First-principles data

Compound & Space group & Case & Theory & Remark & Result & experiment \\
\hline
Y4Mg3Co2 & P2/m & - & r2SCAN+rVV10 & - & volume 24.0 Å3/atom & - \\
CdHg$_{2}$Se$_{2}$Te(010) surface & Cmc2$_{1}$, no. 36 & - & r2SCAN+rVV10 & - & surface energy σ 0.28 J/m2 & - \\
Cu$_{2}$In$_{2}$S$_{3}$Te & C2, no. 5 & $\mathrm{v_{Cu}}$ (q = 0) defect & r2SCAN & - & net magnetic moment of the vacancy supercell relative to the pristine supercell 0.00 μB & - \\
F$_{8}$Sb$_{2}$Zn(001) surface & C2/m, no. 12 & - & r2SCAN+rVV10 & - & ionization energy 6.83 eV & - \\
Au$_{4}$GeMg$_{5}$(110) surface & P4/mmm, no. 123 & - & r2SCAN & - & WF 4.00 eV & - \\
Tl2SrO4 & Pnma & - & HSE06 & - & theoretical minimum direct energy gap 1.19 eV & - \\
Sr2MgGe2O7 & P-421m & - & an estimate of Ce³⁺'s light (PBEsol ΔSCF and a learned potential's force constants) & - & predicted Stokes shift ΔS of the Ce³⁺ activator 0.30 eV; estimated bandwidth of each component of the Ce³⁺ emission doublet at 300 K 220 meV & - \\
Tb2PtCu & Pmc21 & neutral Cu vacancy, Cu-rich & r2SCAN & - & defect formation energy 0.88 eV & - \\
FeY & R$\bar{3}$m, no. 166 & - & r2SCAN+rVV10 & - & maximum magnetic moment on an individual atom 2.22 μB; volume magnetization μ$_{0M}$ 0.39 T; absolute value of the spin polarization at E$_{F}$ 11 %; lowest energy among non-FM spin configurations, referenced to FM 26 meV per magnetic atom & - \\
ZrCuSn2 & P4/nmm & - & r2SCAN & - & volume 20.1 Å3/atom & - \\
BBaBiS$_{4}$ & C2/m, no. 12 & - & r2SCAN+rVV10 & - & elongation of the Wulff shape 1.86; degree of flatness of the equilibrium particle shape 1.13; area fraction of the dominant facet family in the Wulff shape 27 %; weighted surface energy γ̄ (Wulff shape) 0.356 J/m2; energy of formation of a 5 nm nanocrystal -1.047 eV/atom; sphericity of the Wulff shape 0.86 & - \\
Al$_{3}$Co$_{4}$Ge(001) surface & Pmmm, no. 47 & - & r2SCAN & on the CoAl side of (001), next to Al and Co & energy barrier for N$_{2}$ dissociation from the molecularly adsorbed state (r²SCAN) 2.21 eV; N$_{2}$ dissociation barrier starting from the gas-phase molecule at the r2SCAN level 1.41 eV; r²SCAN co-adsorption energy of adjacent N$_{2}$ fragments -0.69 eV; TS energy for N$_{2}$ bond scission calculated with the r2SCAN meta-GGA 1.409 eV & - \\
Cu7PdSb8F48 & C2/m & - & HSE06 & - & theoretical energy band gap 0.00 eV & - \\
Co$_{3}$Zr$_{7}$(11$\bar{2}$0) surface & P6$_{3}$mc, no. 186 & spin-restricted & r2SCAN & - & surface energy σ 1.81 J/m2 & - \\
Au$_{5}$Ge$_{3}$La$_{2}$(113) surface & P4mm, no. 99 & - & r2SCAN & - & surface energy σ 0.93 J/m2 & - \\
zinc thiogallate & P$\bar{4}$2m, no. 111 & - & DD-r2SCANH with spin-orbit coupling & - & DD-r2SCANH minimum direct gap minus fundamental gap 0.00 eV & - \\
MnP$_{2}$V & Pmc2$_{1}$, no. 26 & - & r2SCAN & the magnetic order is undecided & net spin moment 0.00 μB per atom & - \\
Hf$_{2}$Sb$_{3}$Sc$_{3}$ & P6$_{3}$/mcm, no. 193 & - & r2SCAN & - & ρ$_{calc}$ 7.93 g/cm3; energy above the convex hull of competing phases 42 meV atom⁻¹; cohesive energy E$_{c}$ 4.87 eV/atom; electronic DOS g(E$_{F}$) 0.49 per eV per atom & - \\
In$_{12}$O$_{28}$PaSb$_{3}$ & C2/m, no. 12 & - & HSE06 & - & net spin moment 0.00 μB per atom & - \\
MnSc$_{2}$Se$_{4}$(100) surface & Fd$\bar{3}$m, no. 227 & - & r2SCAN & - & surface energy σ 0.55 J/m2 & - \\
NaCl-type tin(II) telluride(210) surface & - & - & r2SCAN & - & surface energy σ 0.23 J/m2 & - \\
La$_{2}$PbTe$_{4}$(100) surface & I$\bar{4}$2d, no. 122 & - & r2SCAN & - & ionization energy 4.89 eV & - \\
MnPd2 & Pnma & - & r2SCAN & - & volume 14.9 Å3/atom & - \\
Ag$_{4}$Se$_{2}$Te(010) surface & P1, no. 1 & - & r2SCAN+rVV10 & - & surface energy σ 0.50 J/m2 & - \\
Ga$_{2}$La$_{4}$O & I4/mmm, no. 139 & - & r2SCAN & - & shear elastic modulus 25 GPa; Young's modulus of elasticity 66 GPa & - \\
ordered In$_{1.5}$Ga$_{0.5}$O$_{3}$ & Ia$\bar{3}$, no. 206 & - & r2SCAN & - & heat of formation -1.87 eV/atom & - \\
LiO$_{6}$Ru$_{2}$(100) surface & P4$_{2}$/mnm, no. 136 & - & r2SCAN & - & WF 6.89 eV & - \\
wurtzite mercuric sulfide & - & - & r2SCAN+rVV10 & - & bulk modulus K 62 GPa & HgS (cinnabar, P3121): bulk modulus 19.4 GPa (diamond-anvil powder XRD) \\
Al$_{4}$Fe$_{7}$Ga & P$\bar{3}$m1, no. 164 & - & r2SCAN & - & maximum magnetic moment on an individual atom 2.63 μB; volume magnetization μ$_{0M}$ 1.29 T; absolute value of the spin polarization at E$_{F}$ 52 %; lowest energy among non-FM spin configurations, referenced to FM 23 meV per magnetic atom & - \\
disodium tellurite & P2$_{1}$/c, no. 14 & - & HSE06 & - & theoretical energy band gap 4.33 eV & - \\
BaMgO$_{6}$SrW(110) surface & F$\bar{4}$3m, no. 216 & - & r2SCAN & - & ionization energy 5.84 eV & - \\
Ga$_{3}$N$_{5}$Sr$_{3}$ & P$\bar{1}$, no. 2 & $\mathrm{v_{Ga}}$ (q = 0) defect, Ga-rich chemical potentials & r2SCAN & - & defect formation energy 4.13 eV & - \\